{"compound": "BiCa2MnO6", "space_group": "C2/m, monoclinic", "system": "uniaxial strain ε = -0.8% along [010]", "method": "r²SCAN", "V/N [Å³/atom]": 12.4}
{"compound": "CrHf6Sn2", "space_group": "P-62m, hexagonal", "method": "r²SCAN+rVV10", "V/N [Å³/atom]": 20.7}
{"compound": "ordered GaTe0.5S0.5", "space_group": "P4/mmm, tetragonal", "system": "pressurized to 3 GPa", "method": "GGA-PBEsol", "V/N [Å³/atom]": 20.4}
{"compound": "Co2Ag2Ru3", "space_group": "Cm", "method": "GGA-PBEsol", "V/N [Å³/atom]": 13.5}
{"compound": "Hf2TiVO8", "space_group": "C2/m", "method": "r²SCAN", "V/N [Å³/atom]": 11.3}
{"compound": "BaGe2Ru2", "space_group": "Fddd, orthorhombic", "system": "pressurized to 4.5 GPa", "method": "SevenNet-l3i5 (machine-learned potential)", "V/N [Å³/atom]": 20.9}
{"compound": "BeNa2P2Pb", "space_group": "P3m1, trigonal", "method": "r²SCAN", "V/N [Å³/atom]": 21.8}
{"compound": "SSeTe2Zn4", "space_group": "Cm, monoclinic", "system": "uniaxial strain ε = -0.8% along [001]", "method": "SG4", "V/N [Å³/atom]": 24.1}
{"compound": "Co3NiSi8", "space_group": "Cmmm, orthorhombic", "system": "(001) biaxial strain, ε = -1.6%", "method": "PET-OMAD-S (machine-learned potential)", "V/N [Å³/atom]": 12.3}
{"compound": "AgPdTi2", "space_group": "Fm-3m, cubic", "method": "PET-OMat-S (machine-learned potential)", "V/N [Å³/atom]": 16.8}
{"compound": "Cd2InSc3", "space_group": "P4/mmm, tetragonal", "method": "PET-OMat-S (machine-learned potential)", "V/N [Å³/atom]": 22.4}
{"compound": "Br5Cs2HfI", "space_group": "I4mm, tetragonal", "system": "(110) biaxial strain, ε = -2%", "method": "GGA-PBEsol", "V/N [Å³/atom]": 35.6}
{"compound": "Y2Zr2O7", "space_group": "Fd-3m", "system": "+2.4% uniaxial strain along [001]", "method": "SevenNet-l3i5 (machine-learned potential)", "V/N [Å³/atom]": 13.7}
{"compound": "CaCu5-type LaNi5", "method": "SevenNet-0 (machine-learned potential)", "V/N [Å³/atom]": 14.2, "experimental value": "volume = 14.46 Å³/atom (diffraction)"}
{"compound": "Xe", "space_group": "Fm-3m, cubic", "method": "r²SCAN+D3(BJ)", "V/N [Å³/atom]": 61.4}
{"compound": "Ga2O7Si2", "space_group": "C2/m, monoclinic", "system": "uniaxial strain ε = -1.2% along [001]", "method": "r²SCAN", "V/N [Å³/atom]": 10.4}
{"compound": "CdGa7", "space_group": "Fm-3m, cubic", "method": "BLYP", "V/N [Å³/atom]": 22.0}
{"compound": "As2In3LiS2", "space_group": "P-4m2, tetragonal", "method": "r²SCAN", "V/N [Å³/atom]": 25.5}
{"compound": "Al3Pt2", "space_group": "P63/mmc, hexagonal", "system": "pressurized to 6 GPa", "method": "PET-OMAD-S (machine-learned potential)", "V/N [Å³/atom]": 16.2}
{"compound": "CoRuP2", "space_group": "P21/m", "method": "r²SCAN", "V/N [Å³/atom]": 12.5}
{"compound": "NbV", "space_group": "Pmm2, orthorhombic", "method": "GGA-PBEsol", "V/N [Å³/atom]": 15.3}
{"compound": "LaYScAlO6", "space_group": "R3", "system": "-1% uniaxial strain along [11-20]", "method": "DFT-LDA", "V/N [Å³/atom]": 11.9}
{"compound": "MnNiZr8", "space_group": "C2/m, monoclinic", "method": "r²SCAN", "V/N [Å³/atom]": 20.4}
{"compound": "ordered Sn2.5Ge0.5Pb2", "space_group": "Cm, monoclinic", "method": "MACE-MPA-0 (machine-learned potential)", "V/N [Å³/atom]": 37.0}